{"compound": "B2 PtAl", "method": "EAM (force field)", "atomic volume [Å³ per atom]": 15.4}
{"compound": "wurtzite AlN", "space_group": "P63mc", "system": "under 1.5 GPa pressure", "measured": "AlN (P63mc) at ambient pressure: volume 10.43 Å³/atom (diffraction)", "method": "MEAM (force field)", "atomic volume [Å³ per atom]": 10.4}
{"compound": "AlH3", "space_group": "R-3c", "system": "+1% equibiaxial strain in (10-10)", "measured": "unstrained AlH3 (Pnnm): volume 9.52 Å³/atom (293 K, diffraction)", "method": "MACE-MPA-0 (machine-learned potential)", "atomic volume [Å³ per atom]": 9.1}
{"compound": "AgPb3", "space_group": "Pm-3m", "method": "PET-OMAD-S (machine-learned potential)", "atomic volume [Å³ per atom]": 26.8}
{"compound": "ZB GaAs", "system": "-1.5% equibiaxial strain in (111)", "measured": "unstrained GaAs (F-43m): volume 22.59 Å³/atom (diffraction)", "method": "PET-OMat-S (machine-learned potential)", "atomic volume [Å³ per atom]": 23.3}
{"compound": "rock-salt TiN", "space_group": "Fm-3m", "measured": "volume 9.51 Å³/atom (diffraction)", "method": "GFN1-xTB (tight binding)", "atomic volume [Å³ per atom]": 9.2}
{"compound": "face-centered cubic Li", "measured": "volume 21.35 Å³/atom (diffraction)", "method": "DFT (PBE)", "atomic volume [Å³ per atom]": 20.8}
{"compound": "Ag2InSn", "space_group": "P4/mmm", "method": "SevenNet-0 (machine-learned potential)", "remark": "doubtful: it relaxed to a cell whose proportions differ from the given one's by over 8%", "atomic volume [Å³ per atom]": 21.8}
{"compound": "Ga2AlSb3", "space_group": "I-4m2", "method": "DFT (PBEsol)", "atomic volume [Å³ per atom]": 28.8}
{"compound": "γ-MoC", "space_group": "P-6m2", "system": "at 5 GPa", "method": "DFT (PBEsol)", "atomic volume [Å³ per atom]": 10.0}
{"compound": "TiWMoAl", "space_group": "F-43m", "method": "SevenNet-l3i5 (machine-learned potential)", "atomic volume [Å³ per atom]": 15.7}
{"compound": "ZnCu", "space_group": "P63/mmc", "measured": "ZnCu (Pm-3m): volume 12.77 Å³/atom (diffraction)", "method": "r2SCAN meta-GGA", "atomic volume [Å³ per atom]": 12.5}
{"compound": "Sc2InN3", "space_group": "P-3m1", "method": "PET-OMAD-S (machine-learned potential)", "atomic volume [Å³ per atom]": 11.6}
{"compound": "CuAgI2", "space_group": "P-4m2", "method": "vdW-DF", "atomic volume [Å³ per atom]": 35.3}
{"compound": "AlB2-type HfB2", "space_group": "P6/mmm", "measured": "volume 9.90 Å³/atom (diffraction)", "method": "DFT (PBE)", "atomic volume [Å³ per atom]": 10.0}
{"compound": "GeSiC2", "space_group": "R3m", "system": "+2.4% equibiaxial strain in (0001)", "method": "SCAN", "atomic volume [Å³ per atom]": 12.1}